First-principles data

- antifluorite K2PtCl6: DFT (PBEsol) (remark: without LO-TO splitting) highest Γ-point phonon frequency 345 cm⁻¹; vs lab value: highest zone-centre phonon = 346 cm⁻¹ (cubic, powder, Raman and INS)
- Ge2SiN4 in #74, -3% biaxial strain in the (001) plane, other dimensions held: DFT (PBE) (remark: doubtful) E_strained − E_unstrained 32.73 meV per atom
- ordered ScGa0.5Al0.5O3 in #187, at 16 GPa: DFT (PBE) conduction-band effective mass 0.63 mₑ
- ZnTe in #160: DFT (LDA) Debye temperature from elastic constants 235.4 K; vs lab value: ZnTe (F-43m): Debye temperature = 220 K (from elastic constants, from measured elastic constants)
- Cu5Ni in #187: MACE-MPA-0 (machine-learned potential) atomic volume 11.8 Å³/atom
- In2GaP3 in #156: DFT (PBE) formation energy -0.26 eV atom⁻¹
- SiPb in I-4m2: RPBE D(E) averaged from about 0.2 eV below to about 0.2 eV above EF 0.462 states/eV per atom, avg. Fermi velocity vF 11.87 10⁵ m/s
- simple cubic Ge: DFT (PBEsol) (remark: doubtful) avg. Fermi velocity vF 14.26 10⁵ m/s
- In2ZrN2S2 in #187, at 8 GPa: DFT (PBE) a-axis lattice constant 3.505 Å, unit cell dimension c 11.20 Å, ρ 5.758 g/cm3, average distance from each atom to its closest neighbor 2.375 Å, minimum first-shell distance around Zr 2.024 Å, distance from zirconium to the furthest atom in its first coordination sphere 2.024 Å
- InTe, 2D slab, on the lattice of InSe: DFT (PBEsol) lowest optical phonon frequency at Γ (imaginary shown as negative) 30.24 cm⁻¹
- IrCo3Si4 in R3: DFT (PBEsol) formation energy -0.70 eV atom⁻¹
- full-Heusler TaCo2Sn: DFT (PBEsol) calculated energy gap 0.00 eV
- Cd2FePO6 in Cmc21: PBE+U largest atomic spin magnetic moment 4.230 μ_B
- TiVO4 in #119: DFT (PBEsol) a-axis lattice constant 3.743 Å, unit cell dimension c 9.362 Å, ρ 4.122 g/cm3, average distance from each atom to its closest neighbor 1.909 Å, minimum first-shell distance around O 1.902 Å, distance from oxygen to the furthest atom in its first coordination sphere 2.005 Å
- PbSrTi2O6 in P4mm, -1.5% uniaxial strain along [110]: DFT (PBEsol) conduction-band effective mass 0.63 mₑ
- BaAl2 in #129: PET-OMAD-S (machine-learned potential) B0 33 GPa
- Hf3BC2 in I4/mmm: rSCAN (remark: doubtful: it includes the strain energy of another functional's geometry) formation energy -0.94 eV atom⁻¹
- Sn in #225, -1.2% uniaxial strain along [111]: DFT (PBEsol) D(E) averaged from about 0.2 eV below to about 0.2 eV above EF 0.529 states/eV per atom, avg. Fermi velocity vF 14.98 10⁵ m/s
- NbMoS2Se2 in #187, -1.5% biaxial strain in the (0001) plane: rev-vdW-DF2 a-axis lattice constant 3.264 Å, unit cell dimension c 12.56 Å, ρ 5.888 g/cm3, average distance from each atom to its closest neighbor 2.498 Å, minimum first-shell distance around Nb 2.464 Å, distance from niobium to the furthest atom in its first coordination sphere 2.464 Å
- Cs3Cl2Br in P-6m2: PBE+D3(BJ) second-order elastic constant C13 10.28 GPa, second-order elastic constant C33 29.74 GPa, second-order elastic constant C44 8.65 GPa
- omega-phase Ti: DFT (r2SCAN) lowest optical phonon frequency at Γ (imaginary shown as negative) 153.4 cm⁻¹
- BaTiF6 in #148: DFT (PBE) calculated energy gap 4.90 eV
- AgPrH2 in P-3m1, at 1.5 GPa: DFT (PBEsol) ρ 5.889 g/cm3, average distance from each atom to its closest neighbor 2.350 Å, average distance from the Ag site to its 6 nearest neighbors 3.366 Å
- ordered GeTe0.5Se0.5 in #26: PET-OMAD-S (machine-learned potential) (remark: doubtful: it includes the strain energy of another functional's geometry) formation energy -0.10 eV atom⁻¹